Calculated properties

[r2SCAN] tetragonal Na3SbS4 (space group I-42m, no. 121): crystallographic density D_x = 2.30 g/cm^3, E_compound − E_competing phases = 31 meV/atom
[r2SCAN+D4] monoclinic SbF5 (space group Cc, no. 9): computed energy gap = 4.79 eV
[r2SCAN+U] rhombohedral Rb3Mo2F9 (space group R3m, no. 160): formation energy from the elements = -2.90 eV atom⁻¹
[r2SCAN] tetragonal Mg2Zr6Pt (space group I4/mmm, no. 139): formation energy from the elements = -0.23 eV atom⁻¹
[r2SCAN+rVV10] CuPd2Cl6 (space group P-1): crystallographic density D_x = 3.94 g/cm^3, atomisation energy per atom = 3.03 eV atom⁻¹
[HSEsol] tetragonal K2LiAlP2 (space group P-4m2, no. 115): computed energy gap = 1.76 eV
[r2SCAN] orthorhombic CaPdIn2 (space group Cmcm, no. 63): formation energy from the elements = -0.71 eV atom⁻¹
[r2SCAN+rVV10] orthorhombic CuF4 (space group Fdd2, no. 43): net spin moment = 0.00 μ_B/atom
[HSE06] cubic ZnHfF6 (space group Fm-3m, no. 225): computed smallest direct gap = 9.19 eV
[r2SCAN] monoclinic LiGaSnF6 (space group Cm, no. 8): crystallographic density D_x = 4.24 g/cm^3, atomisation energy per atom = 4.20 eV atom⁻¹
[r2SCAN] hexagonal Ti2CN (space group P63/mmc, no. 194): crystallographic density D_x = 5.06 g/cm^3, E_compound − E_competing phases = 121 meV/atom, atomisation energy per atom = 6.82 eV atom⁻¹, density of states at the Fermi level = 0.33 per eV per atom
[r2SCAN] hexagonal ThRhGe (space group P-62m, no. 189): cell volume per atom = 20.4 Å³ per atom
[r2SCAN] RuRh2PtAl4 (space group I4/mmm): cell volume per atom = 13.4 Å³ per atom
[r2SCAN+rVV10] orthorhombic TiOCl2 (space group Imm2, no. 44): crystallographic density D_x = 2.90 g/cm^3, E_compound − E_competing phases = 84 meV/atom, atomisation energy per atom = 4.96 eV atom⁻¹ [measured: TiOCl2 (cubic): density = 2.45 g/cm³ (powder)]
[PBE] cubic WB12 (space group Fm-3m, no. 225): crystallographic density D_x = 5.29 g/cm^3, E_compound − E_competing phases = 288 meV/atom, atomisation energy per atom = 6.20 eV atom⁻¹, density of states at the Fermi level = 0.23 per eV per atom
[r2SCAN+rVV10] orthorhombic Ta5NbS4 (space group Aem2, no. 39): crystallographic density D_x = 10.29 g/cm^3, E_compound − E_competing phases = 48 meV/atom, atomisation energy per atom = 6.93 eV atom⁻¹, density of states at the Fermi level = 0.07 per eV per atom
[r2SCAN+U] BaFeO3 (space group C2/c): maximum on-site magnetic moment = 3.22 μB, net magnetization = 0.00 T, energetic preference for ferromagnetism over the lowest-lying alternative ordering = -96 meV per magnetic atom [measured: BaFeO3 (cubic perovskite, Pm-3m): saturation moment per atom = 0.7 μB (powder, in a saturating field, magnetisation)]
[r2SCAN] Tb2S3 (space group R-3c): cell volume per atom = 25.6 Å³ per atom
[HSE06] ZnSiSb2 (space group I-42d): computed energy gap = 1.17 eV
[r2SCAN] orthorhombic GeP2 (space group Pbam, no. 55): formation energy from the elements = -0.02 eV atom⁻¹
[PBEsol+DMFT at 600 K, paramagnetic] monoclinic TiOF (space group C2/m, no. 12), double counting: following, kelvin: 600: PM-state E_gap (DMFT) = 0.0 eV, DMFT quasiparticle mass enhancement m*/m_b = 1.5, γ per formula unit (DMFT) = 4.1 mJ/(mol K²), maximum single-axis long-lived local moment of the paramagnetic phase from DMFT = 0.3 μB, largest instantaneous local magnetic moment along one axis from DMFT = 1.35 μB
[r2SCAN] cubic UTi6P (space group Pm-3, no. 200): formation energy from the elements = -0.24 eV atom⁻¹
[HSEsol] orthorhombic Tl3BrF2 (space group Cmcm, no. 63): computed energy gap = 3.88 eV
[r2SCAN+rVV10] tetragonal Cs2MgBr4 (space group I4/mmm, no. 139): computed energy gap = 4.51 eV
[r2SCAN+rVV10] NaAg2EuTe4 (space group I4mm) (remark: the magnetic order is undecided): net spin moment = 0.86 μ_B/atom
[r2SCAN] hexagonal TaWB4 (space group P-6m2, no. 187): net spin moment = 0.00 μ_B/atom
[r2SCAN+U] cubic CrF3 (space group Pm-3m, no. 221): maximum on-site magnetic moment = 2.39 μB, net magnetization = 0.00 T, energetic preference for ferromagnetism over the lowest-lying alternative ordering = -60 meV per magnetic atom [measured: CrF3 (R-3c): ordered moment = 3 μB (for Cr, 4.2 K)]
[PBE] CaNi2Sn2 (space group P21/m): cell volume per atom = 20.2 Å³ per atom
[r2SCAN] trigonal Ni2Ag15O3 (space group P-3m1, no. 164): crystallographic density D_x = 9.68 g/cm^3, E_compound − E_competing phases = 15 meV/atom, atomisation energy per atom = 3.31 eV atom⁻¹, density of states at the Fermi level = 0.29 per eV per atom
[r2SCAN] monoclinic KIr(PO4)2 (space group C2/m, no. 12): crystallographic density D_x = 4.22 g/cm^3, E_compound − E_competing phases = 8 meV/atom, atomisation energy per atom = 5.01 eV atom⁻¹
[r2SCAN] monoclinic Li4Sr3Si2N6 (space group C2/m, no. 12): net spin moment = 0.00 μ_B/atom
[r2SCAN+rVV10] RbAgSe (space group P63/mmc): cell volume per atom = 28.8 Å³ per atom